Simulation summary

compound	space group	system	theory	atomic volume [A^3/atom]	lab value
CuAu-ordered AlGaAs2	P-4m2	-	PET-OMAD-S (machine-learned potential)	22.8	-
NaAlSi	P4/nmm	+1% biaxial strain in the (001) plane	SevenNet-0 (machine-learned potential)	21.4	unstrained NaAlSi (P4/nmm): volume 21.03 Å³/atom (diffraction)
3R-CuInO2	-	-	vdW-DF-cx	14.0	volume 13.60 Å³/atom (diffraction)
PtPb	P63/mmc	-	PBE	23.2	volume 21.49 Å³/atom (diffraction)
KO3Br	R3m	-	PBEsol	16.6	volume 16.95 Å³/atom (diffraction)
fluorite-type CuAl2	-	-	EAM (force field)	17.0	CuAl2 (I4/mcm): volume 14.96 Å³/atom (diffraction)
ZnTe	F-43m	+3% uniaxial strain along [111]	PBEsol	28.4	unstrained ZnTe (F-43m): volume 28.08 Å³/atom (diffraction)
half-Heusler LiZnN	-	at 15 GPa	LDA	8.4	LiZnN (F-43m) at ambient pressure: volume 9.67 Å³/atom (diffraction)
W7Mo	Pm-3	-	PBE	16.4	-
CuPd3	Pm-3m	-	PBEsol	13.8	-
Zn2SeO	P-4m2	-	PET-OMAD-S (machine-learned potential)	16.4	-
BeZnS2	P-4m2	[100] axis strained uniaxially by -0.5%	PBE	17.2	-
antiperovskite La3InN	Pm-3m	-	CHGNet 0.3.0 (machine-learned potential)	27.4	volume 26.96 Å³/atom (diffraction)
GaAl2BN4	I-42m	-	PET-OMat-S (machine-learned potential)	9.6	-
Zr2MoN	P63/mmc	-	PBEsol	15.5	-
AgInS2	R-3m	-	PET-OMAD-S (machine-learned potential)	19.1	volume 19.76 Å³/atom (diffraction)
AgRhO2	R-3m	-	PBEsol	12.0	-
InP	-	at 2 GPa	GFN1-xTB (tight binding)	25.9	InP (F-43m) at ambient pressure: volume 25.41 Å³/atom (diffraction)
body-centered tetragonal In	-	-	r2SCAN	26.3	volume 26.14 Å³/atom (diffraction)
Li2AuSn	F-43m	-	LDA	16.1	volume 16.68 Å³/atom (diffraction)
rock-salt RbF	Fm-3m	-	PBE	23.7	volume 22.43 Å³/atom (diffraction)
scheelite SrWO4	I41/a	-	LDA	13.9	-
Ta2VN3	P-6m2	-	PET-OMat-S (machine-learned potential)	10.2	-
CsRb2Cl3	P-3m1	-	PET-OMAD-S (machine-learned potential)	30.9	-